Simulation summary

When monoclinic diarsenic tritelluride is calculated with DFT (LDA), the lowest Γ-point phonon frequency excluding acoustic modes (imaginary reported as negative) is 47.08 1/cm.
We ran PET-OMAD-S (machine-learned potential) on HgPbO3 [R32] (-1% biaxial strain in the (0001) plane) and found that its average volume per atom is 14.4 Å^3/atom.
When Co₄HfZrSi₄ [#65] is calculated with DFT-PBE (remark: doubtful: it includes the strain energy of another functional's geometry), the ΔEf is -0.74 eV atom⁻¹.
We ran HSE06@PBE on GeSi₃O₈ [#12] and found that its calculated energy band gap is 5.54 eV.
When TiTa2Nb2Ru5 [P4/mmm] (+3% biaxial strain in the (001) plane) is calculated with DFT-r2SCAN, the strain perpendicular to the (001) plane is -4.337 %.
When unstrained NbO2 (I41/a) is measured, the volume is 11.72 Å³/atom (diffraction). When niobium(IV) oxide (NbO₂) [#141] (-0.5% strain applied along the [110] axis) is calculated with DFT-r2SCAN, the average volume per atom is 11.8 Å^3/atom.
We ran HSE06@PBE on Rb₃TaNb₂O₉ [#8] and found that its calculated energy band gap is 4.06 eV.
We ran PBE0@PBE on In₅Al₃P₇As [#8] (biaxial ε∥ = -3%, (001) plane) and found that its calculated energy band gap is 2.65 eV.